| crystal | symmetry | theory | remark | result | expt. |
|---|---|---|---|---|---|
| Ga2PtTe7V2 | P3m1, trigonal | r2SCAN+D4 | - | maximum local magnetic moment 2.44 μ_B; saturation magnetisation μ_0M_s 0.00 T; lowest energy among non-FM spin configurations, referenced to FM -91 meV per magnetic atom | - |
| α-NaO2V | - | r2SCAN+U | - | maximum local magnetic moment 1.52 μ_B; saturation magnetisation μ_0M_s 0.00 T; lowest energy among non-FM spin configurations, referenced to FM -45 meV per magnetic atom | NaO2V (C2/m): ordered moment = 0.98 μB (powder, for V) |
| HfTa4Fe6Sb5 | I-4 | r2SCAN | - | maximum local magnetic moment 1.29 μ_B; saturation magnetisation μ_0M_s 0.04 T; lowest energy among non-FM spin configurations, referenced to FM 2 meV per magnetic atom | - |
| HgNiAsO4 | P-1 | r2SCAN+U | - | maximum local magnetic moment 1.71 μ_B; saturation magnetisation μ_0M_s 0.00 T; lowest energy among non-FM spin configurations, referenced to FM -6 meV per magnetic atom | - |
| GaLuMn | Pnma, orthorhombic | r2SCAN | - | maximum local magnetic moment 3.83 μ_B; saturation magnetisation μ_0M_s 0.00 T; magnitude of the spin polarisation of the Fermi-level density of states 0.00 %; lowest energy among non-FM spin configurations, referenced to FM -89 meV per magnetic atom | - |
| Ru2SiV | P4/mmm, tetragonal | r2SCAN | - | maximum local magnetic moment 1.07 μ_B; saturation magnetisation μ_0M_s 0.00 T; magnitude of the spin polarisation of the Fermi-level density of states 0.00 %; lowest energy among non-FM spin configurations, referenced to FM -5 meV per magnetic atom | - |
| BiMnGaO5 | Pbam | r2SCAN+U | - | maximum local magnetic moment 2.50 μ_B; lowest energy among non-FM spin configurations, referenced to FM -7 meV per magnetic atom | - |
| Na9Li3Fe6(PO4)8 | R3 | r2SCAN+U | the magnetic order is undecided | maximum local magnetic moment 3.37 μ_B; saturation magnetisation μ_0M_s 0.00 T; lowest energy among non-FM spin configurations, referenced to FM -1 meV per magnetic atom | - |
| Ta3V3C | I41/amd | r2SCAN | - | maximum local magnetic moment 0.81 μ_B; saturation magnetisation μ_0M_s 0.00 T; magnitude of the spin polarisation of the Fermi-level density of states 0.00 %; lowest energy among non-FM spin configurations, referenced to FM -12 meV per magnetic atom | - |
| Mn2Ta | Fd-3m, cubic | r2SCAN | - | maximum local magnetic moment 2.27 μ_B; saturation magnetisation μ_0M_s 0.00 T; magnitude of the spin polarisation of the Fermi-level density of states 0.00 %; lowest energy among non-FM spin configurations, referenced to FM -27 meV per magnetic atom | - |
| Nb8V | I4/mmm, tetragonal | r2SCAN | - | maximum local magnetic moment 1.51 μ_B; saturation magnetisation μ_0M_s 0.00 T; magnitude of the spin polarisation of the Fermi-level density of states 0.00 %; lowest energy among non-FM spin configurations, referenced to FM -40 meV per magnetic atom | - |
| CaCoN | P4_2/mmc, tetragonal | r2SCAN | - | maximum local magnetic moment 1.40 μ_B; saturation magnetisation μ_0M_s 0.00 T; lowest energy among non-FM spin configurations, referenced to FM -241 meV per magnetic atom | - |